Simulation summary

| crystal | symmetry | system | theory | remark | result | expt. |
|---|---|---|---|---|---|---|
| Ba3S6Ti2 | I4/mmm, #139 | (001) biaxial strain, ε_∥ = +1%, ε_⊥ = 0 | r²SCAN | doubtful | elastic strain energy 2.335 meV per atom; mean in-plane stress (negative in compression) 1.410 GPa | - |
| B2Ga | P6/mmm, #191 | - | rVV10 | - | density of states N(E) averaged over approximately E_F ± 0.2 eV 0.191 states/eV per atom; avg. Fermi velocity v_F 14.77 10⁵ m/s | - |
| ordered SnS0.4Se0.4Te0.2 | R3m, #160 | biaxially strained by +1.2% in the (10-10) plane | SCAN+rVV10 | - | computed energy band gap 0.15 eV | - |
| AlHfPd2Sr | I-4m2, #119 | - | r²SCAN | - | density of states N(E) averaged over approximately E_F ± 0.2 eV 0.867 states/eV per atom; direction-averaged Drude plasma frequency 3.740 eV; ħω_p,ab 4.085 eV; ω_p ∥ c 2.929 eV; ⟨ρλ⟩ (orientational average) 13.36 10⁻¹⁶ Ω m²; in-plane ρ_0 × λ (⊥ c) 11.77 10⁻¹⁶ Ω m² | - |
| Sr2Pt2GaGe | P4mm | - | PBEsol | - | E_f -0.71 eV per atom | - |
| V5Mo | P-3m1 | -1.2% biaxial strain in the (0001) plane | HSE06 | - | density of states N(E) averaged over approximately E_F ± 0.2 eV 0.911 states/eV per atom; elastic strain energy 3.295 meV per atom; mean in-plane stress (negative in compression) -3.374 GPa | - |
| MgCdSe2 | P-4m2 | +1.5% biaxial strain in the (100) plane | PET-OMat-S (machine-learned potential) | - | atomic volume 28.9 Å3/atom | - |
| P2YZr | R-3m, #166 | - | r²SCAN | without LO-TO splitting | maximum zone-center phonon frequency (no LO-TO splitting) 348 cm-1 | - |
| Pb3HgSe2Te2 | P3m1 | - | HSE12 | - | atomic volume 40.1 Å3/atom | - |
| TiCu3 | Pm-3m | - | HSE06 | doubtful | E_f 0.16 eV per atom | - |
| Fe2NiSn | F-43m, #216 | - | PET-OMat-S (machine-learned potential) | - | atomic volume 13.6 Å3/atom | - |
| AgAu3Ti2 | P4mm, #99 | - | PBEsol | - | calculated density 13.38 g/cm^3; mean distance to the closest neighbouring atom 2.775 angstrom; unit cell dimension a 3.408 angstrom; lattice parameter c 8.487 angstrom; Ti-site bond length averaged over the 10 nearest neighbours 2.799 angstrom | - |
| Cu5Ni | P-6m2, #187 | - | PBEsol | - | density of states N(E) averaged over approximately E_F ± 0.2 eV 0.467 states/eV per atom; direction-averaged Drude plasma frequency 6.827 eV; ħω_p,ab 7.281 eV; ω_p ∥ c 5.812 eV; ⟨ρλ⟩ (orientational average) 7.276 10⁻¹⁶ Ω m²; in-plane ρ_0 × λ (⊥ c) 6.183 10⁻¹⁶ Ω m² | - |
| AlN3Sc2 | P-3m1, #164 | - | sX-LDA | - | computed min. direct gap 2.818 eV | - |
| NiFe | C2/m | - | LDA | - | total magnetic moment per atom 1.51 μB/atom | NiFe (alloy, Fm-3m): saturation moment per atom 1.64 μB (magnetic induction) |
| NiPdSr | Imma, #74 | - | PBEsol | - | min. optical phonon freq. at Γ (imag. as negative) 94.59 cm-1 | - |
| Cd3SeSn2Te4 | I4mm, #107 | - | PET-OMAD-S (machine-learned potential) | - | min. optical phonon freq. at Γ (imag. as negative) -44.35 cm-1 | - |
| Cu2GeMgTe4 | I-42m, #121 | (001) biaxial strain, ε_∥ = +4.5%, ε_⊥ = 0 | B1WC | - | computed energy band gap 0.65 eV | - |
| Cs2RbKH4 | Cmmm | - | r2SCAN+D3(BJ) | - | atomic volume 28.4 Å3/atom | - |
| As2Ni2Zr | I4/mmm, #139 | - | PBEsol | - | E_f -0.59 eV per atom | - |
| Al2Ge4O11 | P-1, #2 | constrained to the Al2Si4O11 lattice | rVV10 | - | mean distance to the closest neighbouring atom 1.756 angstrom; Ge-site bond length averaged over the 4 nearest neighbours 1.776 angstrom | - |
| In2GaTeSe2 | P3m1 | +0.8% uniaxial strain along [11-20] | HISS | - | computed energy band gap 1.00 eV | - |
| AgLiO6Ta2 | R3, #146 | - | PBEsol | - | average electron effective mass 0.93 mₑ | - |
| BrCsF2 | Pnnm, #58 | biaxially strained by +1% in the (010) plane | GW (G0W0 from HSE06) | - | computed energy band gap 8.11 eV | - |
| NaRhS2 | P-3m1, #164 | +2% [11-20] uniaxial strain | r²SCAN | - | elastic strain energy 2.964 meV per atom; uniaxial tensile stress (negative in compression) 2.676 GPa | - |
| hexagonal B2Ta | - | - | HISS+SOC | - | density of states N(E) averaged over approximately E_F ± 0.4 eV 0.276 states/eV per atom | - |
| CsRbLi2S2 | P4mm | - | vdW-DF2 | - | atomic volume 26.3 Å3/atom | - |
| MoN4TaW2 | Amm2, #38 | - | PBEsol+DMFT | - | highest long-lived on-site d-electron moment in the paramagnetic (PM) phase 0.093 μB; maximum short-time (τ = 0) d-shell moment 1.701 μB; quasiparticle mass enhancement 1.047 | - |
| AsGePZn | R3m, #160 | - | HSE06 | - | C33 126.1 GPa; C44 34.42 GPa; ν (Hill average) 0.242; isotropic aggregate V_P 5.143 km s⁻¹; polycrystalline transverse sound velocity 2.999 km s⁻¹; θ_D from elastic constants 355.2 K | - |
| AsMo | P-6m2, #187 | - | HSEsol+SOC | - | computed energy band gap 0.00 eV | - |
| O7Si2SrZr | C2, #5 | biaxially strained by -1% in the (001) plane | r²SCAN | - | unit cell dimension a 6.964 angstrom; b 8.671 angstrom; lattice parameter c 4.729 angstrom; calculated density 4.096 g/cm^3; mean distance to the closest neighbouring atom 1.731 angstrom; distance from zirconium to the closest atom in its first coordination shell 2.048 angstrom | - |
| ordered Hf0.25Zr0.5Ti0.25O2 | I-42m, #121 | biaxially strained by -1% in the (001) plane | GW (G0W0 from r2SCAN) | - | computed energy band gap 5.64 eV | - |